Ba2Cu3O4Cl2 (I4/mmm): calculated and measured properties

Volume. Calculations give 19.06 Å³/atom with revPBE+D3, 19.17 Å³/atom with r2SCAN0, 19.52 Å³/atom with PBE0, 20.17 Å³/atom with PBE, 19.54 Å³/atom with HSE06, 18.98 Å³/atom with r2SCAN+D3, 18.93 Å³/atom with PBEsol, 21.03 Å³/atom with revPBE, 19.18 Å³/atom with PBE+D3, 20.55 Å³/atom with BEEF-vdW, 19.43 Å³/atom with MS2, 18.1 Å³/atom with LDA, 19.42 Å³/atom with r2SCAN and 19.32 Å³/atom with rev-vdW-DF2. Experiment gives 19.10 Å³/atom (diffraction).

Lattice constant a. Calculations give 5.542 Å with PBE, 5.492 Å with r2SCAN+D4, 5.507 Å with PBE0, 5.508 Å with HSE06, 5.601 Å with RPBE, 5.529 Å with optB86b-vdW, 5.467 Å with PBEsol, 5.51 Å with vdW-DF-cx, 5.508 Å with revTPSS, 5.41 Å with LDA, 5.493 Å with MS2, 5.482 Å with SCAN, 5.494 Å with r2SCAN and 5.455 Å with HSEsol. Measurements give 5.519 Å (single crystal, single-crystal X-ray diffraction) and 5.514 Å (polycrystal, 298 K, XRD Rietveld refinement).

Lattice constant c. Calculations give 13.85 Å with HSEsol, 14.01 Å with r2SCAN+U, 13.8 Å with r2SCAN+rVV10, 13.86 Å with rVV10, 13.87 Å with optB88-vdW, 14.9 Å with BLYP, 14.45 Å with PBE, 14.11 Å with SCAN, 13.86 Å with r2SCAN+D3, 14.16 Å with PBE0, 13.61 Å with LDA, 14.17 Å with HSE06, 14.15 Å with r2SCAN and 13.93 Å with PBEsol. Measurements give 13.824 Å (polycrystal, 298 K, XRD Rietveld refinement), 13.808 Å (diffraction) and 13.834 Å (single crystal, single-crystal X-ray diffraction).